Formula	Space group	Case	observed	Functional	Remark	Result
Be7HgS5Se3	P3m1	-	-	GAM	-	enthalpy of formation -0.25 eV atom⁻¹
NbS	P-6m2	+2% biaxial strain in the (10-10) plane	unstrained NbS (P-6m2): volume 15.55 Å³/atom (diffraction)	PBEsol	-	volume 15.5 Å³/atom
HgCs2GeCl6	Fm-3m	-	-	mBJ	-	hole effective mass (harmonic mean over directions) 0.575 m_e
NiPtIrHf	Pmmm	in the TiIrPtNi lattice	-	r2SCAN	-	avg. NN distance rNN 2.641 angstrom; mean distance d_avg of the 12 nearest atoms from the Hf site 2.683 angstrom
SnVS4	P2/m	-	-	LDA	-	electronic density of states near the Fermi level (within about 0.2 eV) 0.521 states/eV per atom; spin polarization near EF 35.91 %; largest single-site spin moment (m_max) 0.600 Bohr magnetons
KRbBr2	R-3m	-	-	r2SCAN	-	volume 38.7 Å³/atom
ZrRuTe	F-43m	-	-	GW (G0W0 from PBEsol)	-	theoretical Eg (direct) 1.379 eV
SrCa2Ga2As4	C2/m	-	-	HISS	-	theoretical electronic band gap 0.65 eV
In2CaO4	Fd-3m	-	-	HSE06	doubtful	hole effective mass (harmonic mean over directions) 1.722 m_e
SnGaCo2Fe8	I4/mmm	-	-	r2SCAN	-	theoretical electronic band gap 0.00 eV
Cd2SrO3	Cmmm	in the SrCu2O3 lattice	-	PBEsol	without LO-TO splitting	highest-frequency Γ mode without LO–TO splitting 809 cm^-1
Cd3MgS4	P3m1	+3% axial strain along [0001] at fixed cross-section	-	r2SCAN	-	energy relative to the unstrained structure 6.429 meV per atom; uniaxial stress (+ tensile, − compressive) 2.752 GPa
In3NPAs	P3m1	-	-	PBEsol	-	incompressibility 72 GPa
SnBa2S4	P2_1/m	-	-	HSE12+SOC	-	theoretical electronic band gap 3.55 eV
SiGe4C	P3m1	pressurized to 1.5 GPa	-	r2SCAN+D3(BJ)	-	electronic density of states near the Fermi level (within about 0.2 eV) 0.070 states/eV per atom
Ag2Au2CaSr	C2/m	-	-	r2SCAN	-	electronic density of states near the Fermi level (within about 0.4 eV) 0.329 states/eV per atom; maximum zone-centre vibrational frequency of the computational cell 187.1 cm^-1
Al2VZr	I4/mmm	-	-	PBEsol	-	incompressibility 126 GPa
InCa2KI6	R3	-	-	PBEsol	-	incompressibility 17 GPa
Pd4RuCo3Si4	I-42m	-	-	PET-OMat-S (machine-learned potential)	-	enthalpy of formation -0.49 eV atom⁻¹
Be4TeO3	P-43m	-	-	PBEsol	-	electronic density of states near the Fermi level (within about 0.4 eV) 0.199 states/eV per atom; shear modulus (VRH average) 50.62 GPa; Hill-averaged Young's modulus 134.4 GPa; Poisson's ratio νH in the Hill approximation 0.327; speed of sound (longitudinal, polycrystalline) 6.789 km/s; S-wave velocity of the polycrystalline material 3.441 km/s
Au5Y	P6/mmm	-	-	r2SCAN	-	enthalpy of formation -0.40 eV atom⁻¹
Al4InP3As2	I-4m2	-	-	B1WC	-	theoretical Eg (direct) 2.024 eV
ZrNbSb	I4/mmm	+2% biaxial strain in the (100) plane	-	OFR2	-	electronic density of states near the Fermi level (within about 0.2 eV) 0.586 states/eV per atom; energy relative to the unstrained structure 6.851 meV per atom; average in-plane stress (σxx + σyy)/2 (tensile > 0) 2.495 GPa
AgIn	P6_3/mmc	-	-	r2SCAN+rVV10	-	volume 22.2 Å³/atom